Simulation summary

compound, symmetry, system, method, remark, theoretical band-gap energy [eV], measured
KLaIn2I6, R3, -, evGW@r2SCAN, -, 4.82, -
Ba2AlTaO6, Fm-3m, -, LMBJ, -, 4.81, -
NiCu3Ga2, P-3m1, -, PBEsol, -, 0.00, -
trigonal SrZn2F6, P-31m, uniaxial [1-100] strain of +1%, DD-RSH-CAM, -, 11.68, -
orthorhombic ordered Zn0.25Cd0.75S0.25Se0.5Te0.25, Amm2, -, LC-ωPBE, -, 5.61, -
monoclinic ordered Al0.25In0.75P0.75Sb0.25, Pm, "+2.4% strain along [100], no Poisson relaxation", r2SCAN+SOC, -, 0.41, -
monoclinic Ta2CrTiMn2, C2/m, -, PBEsol+DMFT, -, 0.00, -
monoclinic CuHg2InTe4, Cm, -, HISS, -, 0.77, -
hexagonal KIF2, P6_3/mmc, -, HSE06, -, 3.06, -
trigonal PtSSe, P3m1, -, optB86b-vdW, -, 0.00, -
rhombohedral ordered CdS0.5Se0.5, R3m, -3% biaxial strain parallel to (0001), PBEsol, -, 0.47, -
tetragonal GaAl2PAs2, I-4m2, "+2% strain along [001], no Poisson relaxation", DD-r2SCANH, -, 2.15, -
monoclinic ordered ZnS0.25Se0.25Te0.5, Cm, -, LDA, -, 0.20, -
hexagonal Hf2Nb2Al3, P6/mmm, in the Hf2Zr2Al3 lattice, LDA, -, 0.00, -
zincblende zinc sulfide, F-43m, -0.5% biaxial strain parallel to (111), HSE06, -, 3.41, "unstrained ZnS (sphalerite, F-43m): band gap 3.6 eV (at Γ)"
CdHgSeTe, I212121, -, PBEsol, -, 0.00, -
tetragonal BeCu2SiS4, I-42m, -, PBE0, -, 3.42, -
orthorhombic In3PAsSb, C222_1, -, PBE0+SOC, -, 0.97, -
Y2H2O2SeS, Pm, -, HSE06, -, 3.64, -
rhombohedral Zn2Ga2O5, R3m, in the Cd2Ga2O5 lattice, HSE12, -, 2.81, -
tetragonal Ta3W2Ru, P4/mmm, -, PBEsol+DMFT, -, 0.00, -
monoclinic MgAsSe2Br, C2/m, in the MgSbSe2Br lattice, HSE06, -, 1.60, -
Mo4W3Al, Pmmm, on the lattice of Ta4W3Al, WC, -, 0.00, -
In2TiF6, C2/m, -, PBEsol, doubtful, 1.47, -
CaF2-type PtGa2, -, uniaxial [001] strain of -1%, r2SCAN, -, 0.00, "unstrained PtGa2 (CaF2 type, Fm-3m): band gap 0 eV (a metal, no gap)"
NbMo2Ir, Ama2, -, HSE06, -, 0.00, -
ScVO4, Cmcm, -, HSE06, -, 4.63, "ScVO4 (I41/amd): optical gap 3.49 eV (77 K, lowest band of the luminescence excitation spectrum)"
rhombohedral Nb4W, R-3m, -, HSE06, -, 0.00, -
trigonal RbLaS2, P-3m1, -, RS-DDH, -, 4.09, "RbLaS2 (R-3m): band gap 3.84 eV (doped, band edge in photoluminescence excitation)"
tetragonal ordered Zn0.5Cd0.5S, I-42d, -, HSE06, -, 2.62, -
Mg3Zn2S5, I-4m2, -, EV93, -, 3.52, -
rhombohedral Ga2Al3PBi4, R3m, -, r2SCAN, -, 0.00, -